| Formula | Space group | Case | Method | Remark | Average volume per atom [Å^3/atom] | expt. |
|---|---|---|---|---|---|---|
| AgSnSb | P3m1, trigonal | -0.5% biaxial strain in the (0001) plane | DFT-r2SCAN | - | 26 | - |
| InGaSTe | Ima2, orthorhombic | at 4.5 GPa | DFT-r2SCAN | - | 24 | - |
| CuSnBi2 | I-42d, tetragonal | - | DFT-PBEsol | - | 32 | - |
| Lu2S2Te | Immm, orthorhombic | - | DFT-r2SCAN | - | 28 | - |
| Y3Au2Ag3 | P-62m, hexagonal | +2% uniaxial strain along [11-20] | DFT-r2SCAN | - | 23 | - |
| CuInBr4 | C2/m, monoclinic | - | r2SCAN+D3(BJ) | - | 27 | - |
| In2Al2NAs3 | P3m1, trigonal | - | MACE-MPA-0 (machine-learned potential) | - | 23 | - |
| Ga3AlSe3S | P3m1, trigonal | -0.75% biaxial strain in the (0001) plane | PET-MAD-S 1.6+D3(BJ) (machine-learned potential) | - | 23 | - |
| Ba3MgTa2O9 | P-3m1 | at 6 GPa | PET-OMAD-S (machine-learned potential) | - | 13 | Ba3MgTa2O9 (P-3m1) at ambient pressure: volume = 13.65 Å³/atom (diffraction) |
| 4H-SnS2 | P63mc | at 6 GPa | r2SCAN+rVV10 | - | 20 | - |
| Ni3Pt5Si4 | C2 | - | DFT-r2SCAN | - | 14 | - |
| In2SnGeSe4 | P2/m, monoclinic | - | DFT-PBEsol | - | 24 | - |
| InGaAlTe3 | Cm, monoclinic | - | rev-vdW-DF2 | - | 33 | - |
| L12 PtNi3 | Pm-3m | +1% biaxial strain in the (111) plane | MACE-MPA-0 (machine-learned potential) | - | 12 | - |
| La2Cu2S5 | P42/m, tetragonal | - | HSEsol | - | 21 | - |
| Ge6Si5C3 | Cm, monoclinic | at 8 GPa | PET-OMAD-S (machine-learned potential) | - | 15 | - |
| Ag2Al3 | P-3m1, trigonal | - | rMS-RPBEl | - | 18 | - |
| Mg2RuH6 | Fm-3m, cubic | -1% uniaxial strain along [111] | DFT-HSE06 | - | 8 | - |
| C4O2Se4 | P21/c, monoclinic | at 1.5 GPa | rVV10 | - | 17 | - |
| Tl3SbBr6 | Fm-3m, cubic | - | DFT-r2SCAN | - | 40 | - |
| Co4FePtNi12 | P-1, triclinic | -1% uniaxial strain along [100] | EAM (force field) | - | 11 | - |
| Ba2MnSe4 | I4/mmm, tetragonal | - | DFT-PBEsol | not the ground state; doubtful: it relaxed to a cell whose proportions differ from the given one's by over 8% | 27 | - |
| Cd3Hg3S2Te4 | P3m1, trigonal | - | PET-MAD-S 1.6 (machine-learned potential) | - | 32 | - |
| BaRhBiO6 | P-31c, trigonal | - | MACE-MPA-0 (machine-learned potential) | - | 17 | - |
| C10H4F3NO2S | P21/c, monoclinic | at 8 GPa | rVV10 | - | 9 | C10H4F3NO2S (P21/c) at ambient pressure: volume = 11.35 Å³/atom (120 K, diffraction) |
| Y2ScMo9 | R-3m, rhombohedral | - | SevenNet-0 (machine-learned potential) | - | 19 | - |
| hexagonal close-packed Pt | - | - | GFN1-xTB (tight binding) | doubtful: it relaxed to a cell whose proportions differ from the given one's by over 8% | 18 | Pt (Fm-3m): volume = 15.09 Å³/atom (diffraction) |
| CaTl2MoWO8 | R3m | - | DFT-r2SCAN | - | 17 | - |
| perovskite KZnF3 | Pm-3m | - | PET-OMat-S (machine-learned potential) | - | 14 | volume = 13.29 Å³/atom (diffraction) |
| Ba4WSnO8 | P4/mmm, tetragonal | - | DFT-r2SCAN | - | 16 | - |
| ordered TaTe1.75S0.25 | Pm, monoclinic | +1.5% biaxial strain in the (001) plane | r2SCAN+D3(BJ) | - | 26 | - |
| ordered BCl0.5Br2.5 | Pm, monoclinic | - | rev-vdW-DF2 | - | 29 | - |